First-principles data

Q: What does r2SCAN+D3(BJ) give for AlGa3Te3Se (Cm, no. 8) (-1% (001) biaxial strain)?
A: The atomic volume is 28.5 Å³ per atom.

Task: estimate the BEEF-vdW result for Fe2Ni9Pb (P4/mmm).
Answer: atomic volume 12.3 Å³ per atom

Q: What does DFT-r2SCAN give for LaNiO3 (Imma, no. 74)?
A: The atomic volume is 11.1 Å³ per atom.
Measurements on LaNiO3 (R-3c) find a volume of 11.25 Å³/atom (diffraction).

Task: estimate the PBEsol+D3(BJ) result for Sn (Pm-3m).
Answer: atomic volume 26.7 Å³ per atom
Experiment gives Sn (I41/amd) a volume of 27.05 Å³/atom (diffraction).